Simulation summary

| Crystal | Symmetry | Case | Theory | Remark | Result | measured |
|---|---|---|---|---|---|---|
| MgHf2Ni2 | - | thin film exposing the (100) face, film thickness ~7 Å, plane indexed on the ordered lattice, Ti replacing the outermost Hf atoms | HSE06 | - | N(E) within ~0.2 eV of EF 0.441 states/eV per atom; spin polarisation of the electronic states near the Fermi level 35.50 %; largest atomic spin magnetic moment 0.795 μ_B | - |
| Zr4NbC5 | R-3m | neutral Zr vacancy (site 1 of 2), 30-atom cell | r²SCAN | - | N(E) within ~0.4 eV of EF 0.233 states/eV per atom | - |
| NbWS3Se | P2_1/m | nanosheet, 1L | HSE06+D3(BJ) | - | computed E_gap 0.00 eV | - |
| Ta2W4Mo | Cm | neutral W vacancy (site 1 of 4), 28-atom cell, from the pure elements | HSE06 | doubtful: it includes the strain energy of another functional's geometry | E_f 4.81 eV | - |
| PrCuSb2 | P4/nmm | (100) surface, 4.3 Å film | PBEsol+SOC | - | workfunction 3.76 eV | - |
| NaBC | P6_3/mmc | Ge_B, substituted fraction x = 1/18 | HSE06 | doubtful: it includes the strain energy of another functional's geometry | substitutional energy 3.51 eV | - |
| Zr2PtPdCu2In2 | P-4m2 | neutral V_In, 32-atom supercell, referenced to the pure elements | PET-OMat-S (machine-learned potential) | - | E_f 1.32 eV | - |
| ZnGa8Al2 | P4/mmm | neutral V_Ga (site 2 of 3), 33-atom supercell, referenced to the pure elements | r²SCAN+SOC | doubtful: it includes the strain energy of another functional's geometry | E_f 0.05 eV | - |
| Zn2CdS3 | Cmc2_1 | (110) facet, 17.5 Å thick film | SevenNet-0 (machine-learned potential) | - | surface energy γ 0.39 J/m² | - |
| MoNi2Cu | P4/mmm | Zn_Ni, substituted fraction x = 1/16 | HISS | - | N(E) within ~0.4 eV of EF 0.431 states/eV per atom | - |
| In2Ga2Al3N7 | R3m | - | TM | - | computed widest DOS gap near the Fermi level EF 0.779 eV; computed HOMO-LUMO gap 0.779 eV | - |
| Ti5MoC4Si2 | P3m1 | neutral V_Si (next to 6 Ti), 48-atom supercell, referenced to the pure elements | HSE06 | doubtful: it includes the strain energy of another functional's geometry | E_f 2.36 eV | - |
| Ta3As | I-4 | - | PET-MAD-S 1.6 (machine-learned potential) | - | V/N 17.1 Å3/atom | Ta3As (C2/c): volume = 17.00 Å³/atom (diffraction) |
| Zn3S2Te | P6_3mc | As_Te, substituted fraction x = 1/6 | HSE06 | - | computed HOMO-LUMO gap 0.000 eV | - |
| Mo4Cr5 | I4/mmm | - | HSE06 | - | N(E) within ~0.2 eV of EF 0.427 states/eV per atom | - |
| Mo2RhNi | Pmmm | (110) facet, 6.6 Å thick film | PBEsol | - | surface energy γ 2.72 J/m² | - |
| La2OS2 | - | thin film exposing the (010) face, film thickness ~8 Å, plane indexed on the ordered lattice, Te replacing the outermost S atoms | PBEsol | - | average nearest-neighbor distance 2.628 angstrom; thickness between the outermost atoms 6.878 angstrom; distance from a substituted site to the nearest host atom in the film 3.163 angstrom | - |
| Ti4Mo2Si5 | C2/c | - | vdW-DF-C09 | - | N(E) within ~0.4 eV of EF 0.509 states/eV per atom | - |
| MgZnO2 | P4/nmm | (100) facet, 7.5 Å thick film | r²SCAN | - | surface energy γ 2.10 J/m² | - |
| Pb2SnS3 | Imm2 | (100) facet, 8.3 Å thick film | LDA | - | VBM depth below vacuum 4.67 eV | - |
| Cs2CdGeS3O | P1 | - | PBEsol | - | E_f -1.05 eV atom⁻¹ | - |
| V2Ni13 | P-1 | (001) facet, 12.3 Å thick film | r²SCAN | - | average nearest-neighbor distance 2.405 angstrom; film thickness (nucleus to nucleus) 10.97 angstrom; minimum nearest-neighbour distance 2.358 angstrom | - |
| BaCaAu2 | Fm-3m | - | PET-MAD-S 1.6 (machine-learned potential) | without LO-TO splitting | highest Γ-point phonon frequency 143 cm⁻¹ | - |
| SrZrPd2 | P4/mmm | - | MACE-MPA-0 (machine-learned potential) | - | lowest zone-center optical phonon frequency (negative if imaginary) 69.97 cm⁻¹ | - |
| CdZn3O4 | I-42m | (100) surface, 4.7 Å film | PBEsol | - | EA 5.84 eV | - |
| Ga2Al3AsSb4 | Cm | - | rMS-RPBEl | - | computed E_gap 0.67 eV | - |
| W3MoGe4Si4 | P4mm | neutral Mo vacancy, 48-atom cell, from the pure elements | PET-OMat-S (machine-learned potential) | - | E_f 3.38 eV | - |
| MgYAu4Zn2 | - | thin film exposing the (11-20) face, approx. thickness 9 Å, Cd instead of the outermost Au | r²SCAN | - | workfunction 4.06 eV | - |
| HfNb2CN2 | I4mm | (110) facet, 6.7 Å thick film | HISS | doubtful: it includes the strain energy of another functional's geometry | surface energy γ 1.67 J/m² | - |
| CoPt3Ni2 | C2/m | - | r²SCAN | - | N(E) within ~0.2 eV of EF 0.904 states/eV per atom; spin polarisation of the electronic states near the Fermi level -64.85 %; largest atomic spin magnetic moment 2.155 μ_B | - |
| iron(II) fluoride (FeF2) | Pa-3 | Cu_Fe, substituted fraction x = 1/16 | r²SCAN+rVV10 | - | net magnetic moment of the simulation cell (spin only) 61 μ_B; largest atomic spin magnetic moment 3.635 μ_B | - |
| scandium tantalate (ScTaO4) | Pmn2_1 | - | PBEsol | - | Debye temperature ΘD from the average sound velocity 306.9 K | - |